{"formula": "LaPt₄Zn₂", "sg": "I4/mmm", "xc": "DFT-PBEsol", "bulk modulus B_0 [GPa]": 162}
{"formula": "La₂O₃", "sg": "R3̄", "xc": "PET-OMAD-S (machine-learned potential)", "total energy with respect to the P3̄m1 structure [meV atom⁻¹]": 32.17}
{"formula": "Pb₂SnGeAs₄", "sg": "I4̄", "xc": "DFT (LDA)", "lowest ω_opt(Γ) (< 0 if imaginary) [cm⁻¹]": 30.05}
{"formula": "KNaCu2Se2", "sg": "P-3m1", "case": "-3% biaxial strain in the (0001) plane, other dimensions held", "xc": "DFT-HSE06", "average nearest-neighbor distance [angstrom]": 2.628, "shortest center-to-vertex distance in the Na coordination polyhedron [angstrom]": 3.065, "longest center-to-vertex distance in the Na coordination polyhedron [angstrom]": 3.106}
{"formula": "zinc-blende MgSe", "xc": "HSE06+BSE", "BSE refractive index at 589 nm": 2.393, "lab value": "MgSe (phase not stated): refractive index = 2.44 (at 589 nm)"}
{"formula": "NbTiC", "sg": "P4/nmm", "xc": "optB86b-vdW", "cell volume per atom [Å^3/atom]": 14}
{"formula": "Ba₅SSe₄", "sg": "Immm", "case": "uniaxial ε_[010] = +2.4%, ε_⊥ = 0", "xc": "DD-RSH-CAM", "computed bandgap energy [eV]": 3.5}
{"formula": "ZrNi₂Si₂", "sg": "I4/mmm", "case": "-0.75% (110) biaxial strain", "xc": "PET-OMat-S (machine-learned potential)", "cell volume per atom [Å^3/atom]": 14, "lab value": "unstrained ZrNi2Si2 (I4/mmm): volume = 13.61 Å³/atom (diffraction)"}
{"formula": "ZnMnF₆", "sg": "R3̄", "case": "same cell size and shape as ZnIrF₆", "xc": "r2SCAN+rVV10", "maximum spin magnetic moment on a single atom [μ_B]": 2.586}
{"formula": "La2PdSi3", "sg": "Pmm2", "case": "+1% biaxial strain in the (001) plane", "xc": "PET-MAD-S 1.6 (machine-learned potential)", "remark": "without LO-TO splitting", "highest-frequency Γ mode without LO–TO splitting [cm⁻¹]": 380}
{"formula": "BaHfN₂", "sg": "P4/nmm", "xc": "MS0", "cell volume per atom [Å^3/atom]": 18}
{"formula": "CdHgZn₂Se₄", "sg": "P3m1", "xc": "DFT-r2SCAN", "mass per unit volume [g cm⁻³]": 6.098, "average nearest-neighbor distance [angstrom]": 2.527, "a-axis lattice constant [angstrom]": 4.156, "c [angstrom]": 13.83, "avg. NN distance at the Se site (4 neighbors) [angstrom]": 2.565}